Calculated properties

ZrPtS3Se in Cm was studied in r²SCAN+rVV10, where its atomic volume equals 21.9 Å^3/atom.
LaYCN2O2 in P3m1 was studied in vdW-DF3-opt1, where its atomic volume equals 15.1 Å^3/atom.
Within vdW-DF-cx, SnSi7 in R3 (on the lattice of GeSi7) is found to have a mean density of states in a window of roughly ±0.2 eV centred on EF of 0.106 states/eV per atom.
PbSi3Ge4 in R3m (-0.75% biaxial strain in the (0001) plane) was studied in PBEsol (remark: without LO-TO splitting), where its top zone-centre optical mode equals 381 cm⁻¹.
Rb3NbSeTe3 in R3m (-1.2% biaxial strain in the (0001) plane) was studied in LMBJ, where its calculated energy gap equals 1.62 eV.
Ni3ZnSi2 in P6/mmm was studied in PBEsol, where its calculated energy gap equals 0.00 eV.
BaPbHf2O6 in Imm2 was studied in SG4, where its atomic volume equals 14.2 Å^3/atom.
NiPtAl2 in P4/mmm was studied in r²SCAN+rVV10, where its mean density of states in a window of roughly ±0.2 eV centred on EF equals 0.408 states/eV per atom and its average band velocity magnitude at EF equals 6.676 10⁵ m/s.
MgPt6Sn in P4/mmm was studied in MS2, where its mean density of states in a window of roughly ±0.2 eV centred on EF equals 0.657 states/eV per atom.
Within MACE-MPA-0 (machine-learned potential), ScGaAl2N4 in P3m1 is found to have a c44 of 43.45 GPa, a polycrystalline Poisson's ratio ν (Hill average) of 0.319, a longitudinal acoustic velocity (polycrystalline average) of 8.043 km/s, an isotropic aggregate VS of 4.151 km/s and a Debye temperature ΘD from the average sound velocity of 606.8 K.
YInSc2Al2N6 in Cm was studied in MACE-MPA-0 (machine-learned potential), where its ΔEf equals -1.18 eV/atom.
K3HCl2 in P-3m1 (on the lattice of Rb3HCl2) was studied in r²SCAN (remark: without LO-TO splitting), where its top zone-centre optical mode equals 528 cm⁻¹.
CaMn2O8 in P-3m1 was studied in DD-RSH-CAM, where its calculated energy gap equals 4.55 eV.
Experiment gives unstrained CuAlSe2 (I-42d) a volume of 21.54 Å³/atom (diffraction). Within HSE06, chalcopyrite CuAlSe2 in I-42d (+1.5% uniaxial strain along [110]) is found to have an atomic volume of 22.1 Å^3/atom.
SnGeSTe in Pm (-0.5% biaxial strain in the (100) plane) was studied in rev-vdW-DF2, where its calculated energy gap equals 0.00 eV.
Within PBEsol, ScTiPt2 in P4/mmm (on the lattice of ScTiNi2) is found to have a ρλ perpendicular to the c-axis of 5.542 10⁻¹⁶ Ω m² and a ρλ product along [001] of 6.351 10⁻¹⁶ Ω m².
ScRhCuMg in F-43m was studied in PET-OMAD-S (machine-learned potential), where its atomic volume equals 15.5 Å^3/atom.
Within vdW-DF3-opt1, KInP2S6 in Imm2 (remark: doubtful) is found to have an average electron effective mass of 0.52 m₀.
InGa4P3Sb2 in R3m (-1.5% biaxial strain in the (0001) plane) was studied in r²SCAN+D3(BJ)-ATM, where its calculated energy gap equals 0.00 eV.
Within GFN1-xTB (tight binding), Zr3S2Se4 in P-3m1 (remark: doubtful: it relaxed to a cell whose proportions differ from the given one's by over 8%) is found to have a lowest zone-center optical phonon frequency (negative if imaginary) of 18.70 cm⁻¹.
MnRh2Ga in Fm-3m (+1.5% uniaxial strain along [001], other dimensions held) was studied in r²SCAN+rVV10, where its net magnetic moment μ equals 1.09 Bohr magnetons per atom.
Ca2NiPtIn4 in Amm2 was studied in MACE-MPA-0 (machine-learned potential), where its atomic volume equals 22.6 Å^3/atom.
V2Co3Ni in Cmmm was studied in r²SCAN+rVV10, where its atomic volume equals 10.8 Å^3/atom.
ScAgSSe in R3m was studied in PBEsol, where its lowest zone-center optical phonon frequency (negative if imaginary) equals 62.43 cm⁻¹.
Within HSE06+D3(BJ), ZrPt3S4Se4 in P3m1 is found to have an atomic volume of 19.8 Å^3/atom.
Within PET-OMAD-S (machine-learned potential), Ta2WMoC4 in P3m1 is found to have a bulk elastic modulus of 315 GPa.
Within PBEsol, Ba2ZnH6 in P-3m1 is found to have a calculated direct band gap of 1.468 eV.
In the lab, unstrained Bi2Ti4O11 (monoclinic, C2/c) shows an optical gap of 3.24 eV (powder, UV-Vis diffuse reflectance). Within HSE06, Bi2Ti4O11 in C2/m (+1% uniaxial strain along [010], other dimensions held) is found to have a calculated energy gap of 3.55 eV.
Within r²SCAN, YAu in Cmcm is found to have a mean density of states in a window of roughly ±0.2 eV centred on EF of 0.682 states/eV per atom, an average band velocity magnitude at EF of 3.906 10⁵ m/s, a directionally averaged bare plasma frequency of 3.778 eV and an orientation-averaged ρλ product of 16.25 10⁻¹⁶ Ω m².
ZrTe2S in P21/m was studied in r²SCAN+D3(BJ), where its mean density of states in a window of roughly ±0.4 eV centred on EF equals 0.177 states/eV per atom.
SbNO in Cc (+1% biaxial strain in the (001) plane) was studied in DD-r²SCANH, where its calculated direct band gap equals 4.097 eV.
ZrMoSi2 in Pmc2_1 was studied in PBEsol, where its atomic volume equals 15.5 Å^3/atom.